Calculated properties

HSE06 predicts that HgZnGeS4 (I-4, no. 82) has a theoretical least direct gap of 2.79 eV. HSE06 predicts that Tm2PtO2Se2Cl2 (P-3m1, no. 164) (remark: 4f levels left out) has a theoretical least direct gap of 2.23 eV. HSE06 predicts that BaTiO3 (Cmc2_1, no. 36) has a theoretical least direct gap of 4.15 eV. In the lab, BaTiO3 (tetragonal, P4mm) shows a smallest direct gap of 3.13 eV (single crystal, 298 K, from k^2 extrapolation, optical absorption edge). HSE06 predicts that MgHfN2 (I4_1/amd, no. 141) has a theoretical least direct gap of 1.80 eV and a density of 8.59 g/cm³. HSE06 predicts that ordered MnSe0.75S0.25 (P-6m2, no. 187) has a theoretical least direct gap of 2.63 eV. HSE06 gives sulvanite-type Cu3TaTe4 a theoretical least direct gap of 2.28 eV. r2SCAN predicts that FrRb2SnF7 (P4/mbm, no. 127) has a theoretical least direct gap of 4.19 eV. r2SCAN+U gives NiMnF6 (R-3, no. 148) a theoretical least direct gap of 3.00 eV. HSE06 gives IrBrCl2 (C2/m) a theoretical least direct gap of 3.04 eV. HSE06 predicts that TlBi3O4Cl2 (Amm2, no. 38) has a theoretical least direct gap of 2.90 eV. HSE06 gives K4InBr5 (I4/m) a theoretical least direct gap of 3.67 eV. HSE06 predicts that CdSiAs2 (P-4m2) has a theoretical least direct gap of 0.31 eV. Measurements on CdSiAs2 (chalcopyrite, I-42d) find a band gap of 1.55 eV. HSE06 predicts that HCN (Imm2) has a theoretical least direct gap of 8.52 eV. r2SCAN gives Na3B7O12 (P-1, no. 2) a theoretical least direct gap of 5.62 eV. HSE06 gives SnI2O6F2 (P2_1, no. 4) a theoretical least direct gap of 5.07 eV. In experiments on it, the band gap is 4.08 eV. HSE06+D3 gives ordered CdI0.5Br1.5 (Pmn2_1, no. 31) a theoretical least direct gap of 2.72 eV, a density of 5.49 g/cm³ and an energy above competing phases of 35 meV/atom. HSE06 predicts that PtRhSI5 (P-1, no. 2) has a theoretical least direct gap of 1.21 eV. HSE06 gives CsNaSe (P63/mmc) a theoretical least direct gap of 2.86 eV. HSE06 predicts that WSCl4 (P-1, no. 2) has a theoretical least direct gap of 2.81 eV. r2SCAN gives NdCdOBr3 (P-3m1) (remark: 4f levels left out) a theoretical least direct gap of 3.62 eV. HSE06 predicts that AgAuSe (Fmmm, no. 69) has a theoretical least direct gap of 1.91 eV and a density of 5.16 g/cm³. HSE06 predicts that CsZnAs (C2/m, no. 12) has a theoretical least direct gap of 1.77 eV. HSE06 predicts that K2TiSi3O9 (P63/m) has a theoretical least direct gap of 5.20 eV, a density of 2.95 g/cm³ and an energy above competing phases of -21 meV/atom. HSE06 predicts that Ba2TiSi2O8 (P4bm) has a theoretical least direct gap of 5.93 eV. HSE06 gives K4Li3Be3(BF4)F12 (Cc) a theoretical least direct gap of 9.03 eV. HSE06 predicts that delafossite CuTaN2 (R-3m, no. 166) has a theoretical least direct gap of 1.75 eV and a theoretical band gap with spin-orbit coupling of 1.45 eV. In the lab, it shows an optical gap of 1.5 eV (powder, diffuse reflectance). PBEsol gives Be2Br3F (P-31m, no. 162) a theoretical least direct gap of 5.19 eV. r2SCAN+rVV10 gives EuCl9 (R-3, no. 148) a theoretical least direct gap of 0.32 eV. HSE06 predicts that TlSbSe2 (Cm) has a theoretical least direct gap of 0.75 eV. Measurements on TlSbSe2 (monoclinic, P21) find a band gap of 0.82 eV (single crystal). HSE06 predicts that SrAg2Sn2Te4 (R-3m, no. 166) has a theoretical least direct gap of 1.30 eV. HSE06 predicts that NbNS (Pmmn, no. 59) has a theoretical least direct gap of 1.06 eV. HSE06 gives NaAg3S2 (Fd-3m, no. 227) a theoretical least direct gap of 1.95 eV.